Simulation summary

monazite lanthanum(III) phosphate; revPBE+D3; lattice constant a 6.518 Å; lattice constant b 7.095 Å; lattice constant c 8.306 Å; cell angle β 126.48 degrees [expt.: a = 6.839, b = 7.075, c = 6.508 Å (monazite, P21/n setting, powder XRD, on the paper's own axes)]
ferroelectric sodium nitrite; revTPSS; lattice constant a 3.637 Å; lattice constant b 5.451 Å; lattice constant c 5.584 Å [expt.: a = 3.665, b = 5.358, c = 5.67 Å (diffraction, on the paper's own axes)]
Sc5Sn3 [P63/mcm]; BEEF-vdW; lattice constant a 8.468 Å; lattice constant c 6.091 Å [expt.: a = 8.35, c = 6.055 Å (diffraction)]
Lu5Sn3 [P63/mcm, hexagonal]; HSEsol; lattice constant a 8.673 Å; lattice constant c 6.325 Å
palladium(II) iodate [Pbca, orthorhombic]; vdW-DF-cx; lattice constant a 5.730 Å; lattice constant b 5.924 Å; lattice constant c 15.093 Å [expt.: a = 5.839, b = 6.037, c = 15.071 Å (293 K, diffraction, on the paper's own axes)]
elemental potassium [Im-3m, cubic]; rev-vdW-DF2; lattice constant a 5.200 Å [expt.: a = 5.33 Å (bcc, 300 K)]
SbSeI [Pnma]; LAK; lattice constant a 9.303 Å; lattice constant b 4.262 Å; lattice constant c 10.878 Å [expt.: a = 8.708, b = 4.131, c = 10.422 Å (on the paper's own axes)]
CsCl-type TmCd [Pm-3m, cubic]; OFR2; lattice constant a 3.638 Å [expt.: a = 3.645 Å (diffraction)]
CsCl-type zirconium cobalt; PBE+D3; lattice constant a 3.156 Å [expt.: a = 3.194 Å (diffraction)]
delafossite CoPdO2 [R-3m]; RPBE; lattice constant a 2.892 Å; lattice constant c 17.982 Å [expt.: a = 2.83, c = 17.743 Å (delafossite)]
Heusler Ni2HfAl; optB88-vdW; lattice constant a 6.078 Å [expt.: a = 6.08 Å]
cubic cobalt diselenide; r2SCAN+rVV10; lattice constant a 5.852 Å [expt.: a = 5.86 Å (cP12)]
zircon-type cerium(III) vanadate; r2SCAN; lattice constant a 7.387 Å; lattice constant c 6.464 Å [expt.: a = 7.399, c = 6.482 Å (zircon, powder XRD)]
Ru2TiGe [Fm-3m, cubic]; r2SCANh; lattice constant a 6.019 Å [expt.: a = 6.034 Å (polycrystal, 300 K, powder X-ray diffraction)]
chalcopyrite zinc tin diarsenide; MS2; lattice constant a 5.854 Å; lattice constant c 11.774 Å [expt.: a = 5.851, c = 11.704 Å (chalcopyrite, 298 K)]
bismuth tellurium iodide [P3m1, trigonal]; vdW-DF3-opt2; lattice constant a 4.368 Å; lattice constant c 6.875 Å [expt.: a = 4.336, c = 6.84 Å]
Ag2Nb(S2)(P2S6) [Pnma, orthorhombic]; SCAN; lattice constant a 12.320 Å; lattice constant b 26.600 Å; lattice constant c 6.788 Å [expt.: a = 12.219, b = 26.372, c = 6.752 Å (diffraction, on the paper's own axes)]
Ba3GeS5 [Pnma]; optB88-vdW; lattice constant a 12.025 Å; lattice constant b 9.589 Å; lattice constant c 8.643 Å [expt.: a = 12.053, b = 9.55, c = 8.598 Å (296 K, diffraction, on the paper's own axes)]
lead hexaferrite [P63/mmc, hexagonal]; revPBE; lattice constant a 5.920 Å; lattice constant c 23.379 Å [expt.: a = 5.9, c = 23.09 Å (magnetoplumbite, 298 K)]
Cs2SnP2Se6 [P21/c, monoclinic]; HSEsol; lattice constant a 10.073 Å; lattice constant b 12.828 Å; lattice constant c 11.282 Å; cell angle β 94.52 degrees
RbBa2P5O15 [Pc, monoclinic]; PBEsol; lattice constant a 8.694 Å; lattice constant b 7.328 Å; lattice constant c 13.889 Å; cell angle β 128.56 degrees
InPS4 [I-4]; LDA; lattice constant a 5.514 Å; lattice constant c 8.915 Å [expt.: a = 5.623, c = 9.058 Å (diffraction)]
scheelite-type BaMoO4 [I41/a]; revTPSS; lattice constant a 5.626 Å; lattice constant c 12.772 Å [expt.: a = 5.56, c = 12.76 Å (scheelite)]
iodargyrite (silver monoiodide); HSEsol; lattice constant a 4.593 Å; lattice constant c 7.489 Å [expt.: a = 4.596, c = 7.5 Å (iodargyrite, zincite type, 298 K, X-ray diffraction)]
willemite-type zinc orthogermanate; HSE06; lattice constant a 14.314 Å; lattice constant c 9.542 Å [expt.: a = 14.233, c = 9.526 Å (undoped, XRD Rietveld refinement)]
cotunnite-type tin dichloride; rVV10; lattice constant a 7.744 Å; lattice constant b 4.440 Å; lattice constant c 9.203 Å [expt.: a = 7.793, b = 4.43, c = 9.207 Å (diffraction, on the paper's own axes)]
scandium trichloride [R-3, rhombohedral]; revPBE (remark: it relaxed far from the starting structure); lattice constant a 6.597 Å; lattice constant c 23.916 Å [expt.: a = 6.378, c = 17.79 Å (293 K, diffraction)]
B1 cadmium monoxide; optB88-vdW; lattice constant a 4.742 Å [expt.: a = 4.7 Å]
antiferroelectric orthorhombic sodium metaniobate [Pbcm, orthorhombic]; HSE06; lattice constant a 5.504 Å; lattice constant b 5.578 Å; lattice constant c 15.446 Å [expt.: a = 3.915 Å (perovskite, on the paper's own axes)]
Tl2CeP2S7 [P21/c, monoclinic]; PBE0; lattice constant a 9.736 Å; lattice constant b 6.780 Å; lattice constant c 21.078 Å; cell angle β 109.94 degrees
δ-yttrium(II) hydride [Fm-3m, cubic]; revTPSS; lattice constant a 5.189 Å [expt.: a = 5.21 Å (β (fluorite), 300 K)]
3R-copper(I) ferrite; revTPSS; lattice constant a 3.014 Å; lattice constant c 17.199 Å [expt.: a = 3.035, c = 17.156 Å (single crystal)]